revPBE predicts that the (100) facet of Cu₂Sb (dicopper antimonide) (space group P4/nmm, tetragonal) (8.1 Å thick film) has a density of states within about 0.2 eV of the Fermi level of 0.384 states/eV per atom.
PBE gives the (11-20) facet of InAlN₂ (space group P3m1, trigonal) (6.7 Å thick film) an electron affinity of 4.31 eV.
PBEsol gives the (11-20) facet of O3-NaScO₂ (4.7 Å thick film) a surface energy of 1.72 J/m².
r2SCAN+D3(BJ) predicts that a sheet of In2TeSe (space group R3m) (3 layers) has an electron effective mass of 0.15 electron masses.
HSE06 gives a (11-20) film of SrMg2CO (about 8 Å thick (on the ordered crystal's own axes), with Pb for the outermost Sr) an electron affinity of 3.14 eV.
HSE06@PBE predicts that a sheet of orthorhombic GeS (space group Pnma) (4 layers) has a calculated band gap of 1.89 eV. In experiments on GeS (Pnma), the band gap is 1.6 eV (nanostructure, 60 layers, absorption edge).
PBE gives AlRu (space group R-3m, rhombohedral) a volume of 13.5 Å³ per atom. Experiment gives AlRu (Pm-3m) a volume of 13.39 Å³/atom (diffraction).
PBE gives the (11-20) facet of In₂AlP₂As (space group P3m1, trigonal) (6.2 Å thick film) an electron affinity of 4.59 eV.
r2SCAN+D3(BJ) predicts that the (110) facet of alpha-LiBi (14.2 Å thick film) (remark: doubtful: it includes the strain energy of another functional's geometry) has a surface energy of 0.57 J/m².
MACE-MPA-0 (machine-learned potential) predicts that galena (lead sulfide) has a shear modulus (Hill average) of 25.23 GPa, a Young's modulus (Hill average) of 64.80 GPa, an elastic constant C11 of 112.9 GPa, an elastic constant C12 of 18.52 GPa, an elastic constant C44 of 16.14 GPa and a Poisson's ratio (Hill average) of 0.284. Measurements on it find a shear modulus of 33 GPa (cubic, 293 K, polycrystal average from single-crystal data), a Young's modulus of 84 GPa (cubic, 293 K, polycrystal average from single-crystal data), a C11 of 124 GPa (300 K), a C12 of 29.8 GPa (cubic), a C44 of 24.8 GPa (galena, single crystal, 298 K) and a Poisson's ratio of 0.276 (isotropic average of measured elastic constants).
PBE predicts that a neutral O vacancy (site 2 of 6) in MgZn2O3 (space group Cm) (36-atom cell) has a mean outward shift of the defect site's first shell of neighbours of -0.116 Å and a largest shift of a host atom of 0.215 Å.
r2SCAN+D3(BJ) predicts that HfSSe (space group P2₁/m, monoclinic) has a volume of 23.8 Å³ per atom.
AM05 predicts that the (100) surface of InPb4Te5 (space group I4/mmm) (4.5 Å film) has a calculated band gap of 0.00 eV.
PBE gives Zr substituting for Lu in LuF3 (space group P-3m1) (under +1.2% of biaxial strain in the (0001) plane, 1 in 9) a lattice constant a of 3.919 Å, a lattice constant c of 4.248 Å, a mean distance from the doped site to its 8 nearest neighbours of 2.258 Å and a change in volume per atom of 0.068 %.
r2SCAN gives a neutral Ge-site vacancy in rhombohedral perovskite cesium germanium iodide (45-atom supercell) a mean outward shift of the defect site's first shell of neighbours of 0.224 Å and a largest shift of a host atom of 0.443 Å.
PBEsol predicts that neutral H in an interstitial position in zinc blende ZnSe (space group F-43m, cubic) (32-atom supercell) has a net spin moment of the cell of 0.926 μB and a largest spin moment on one atom of 0.156 μB.